| Crystal | Space group | Case | Theory | Average volume per atom [Å^3/atom] | lab value |
|---|---|---|---|---|---|
| Mn17Fe12 | I-43m | - | DFT-r2SCAN | 13.1 | - |
| F2 K1 O2 P1 | Pnma | - | DFT-r2SCAN | 15.4 | volume = 15.87 Å³/atom (diffraction) |
| Ba1 N2 | C2/c | - | DFT-PBEsol | 17.8 | volume = 18.37 Å³/atom (295 K, diffraction) |
| Al2 I1 Li1 Te3 | Cm | - | r²SCAN+rVV10 | 32.3 | - |
| HfSb2 | Immm | no spin | r²SCAN+rVV10 | 24.6 | HfSb2 (Pnnm): volume = 24.00 Å³/atom (diffraction) |
| Fe4 Ge2 Y1 | Pnnm | - | DFT-r2SCAN | 15.1 | - |
| Ag1 I4 K5 | I4/mmm | - | DFT-r2SCAN | 44.2 | - |
| Ni1 S4 V2 | C2/m | - | DFT-r2SCAN | 16.1 | - |